SrZnGe2O6 (R-3) / DD-r2SCANH / calculated min. direct gap: 6.705 eV
Al2B3As3Sb2 (Imm2) / HSE06 hybrid DFT (remark: doubtful) / calculated min. direct gap: 0.222 eV
SiO2 (C2) / HSE06@PBE / calculated min. direct gap: 7.488 eV; vs experiment: SiO2 (P42/mnm): optical gap 8.75 eV (single crystal, 290 K, optical absorption threshold)
β-Mg2V2O7, +3% equibiaxial strain in (001), other strain components zero / M06-SX / calculated min. direct gap: 5.294 eV
Mg2Zn6S5Se3 (P3m1) / DFT-LDA / calculated min. direct gap: 1.338 eV
Ba2ZnWO6 (R-3m) / HSE06 hybrid DFT / calculated min. direct gap: 4.619 eV
Ge4SeTe3 (Cm), +5.4% shear strain between [010] and [001] / DFT (PBEsol) (remark: doubtful: the gap is so narrow that the bands may be crossed or inverted) / calculated min. direct gap: 0.288 eV
Hf2Sn3Se10 (C2/m) / HSE06+D3(BJ) / calculated min. direct gap: 0.883 eV
ScAl6BSb8 (P3m1) / MGGAC (remark: doubtful: the gap is so narrow that the bands may be crossed or inverted) / calculated min. direct gap: 0.132 eV
Ta2O5 (C2/m), applied [001]–[010] shear of +4.5% / HSE06 hybrid DFT / calculated min. direct gap: 4.834 eV / median ħω of optical transitions: 9.630 eV / E(ε) − E(0): 2.672 meV/atom / shear stress σs: 1.062 GPa; vs experiment: unstrained Ta2O5 (Amm2): band gap 4.0 eV (powder, diffuse reflectance)
C6Al2Cl10N2S4 (P-1), under an applied pressure of 1 GPa / BEEF-vdW / calculated min. direct gap: 0.826 eV
ordered Si1.5Ge0.5C3 (Cm), uniaxial [100] strain of +2.4%, laterally clamped / DFT (PBEsol) (remark: doubtful: the gap is so narrow that the bands may be crossed or inverted) / calculated min. direct gap: 0.581 eV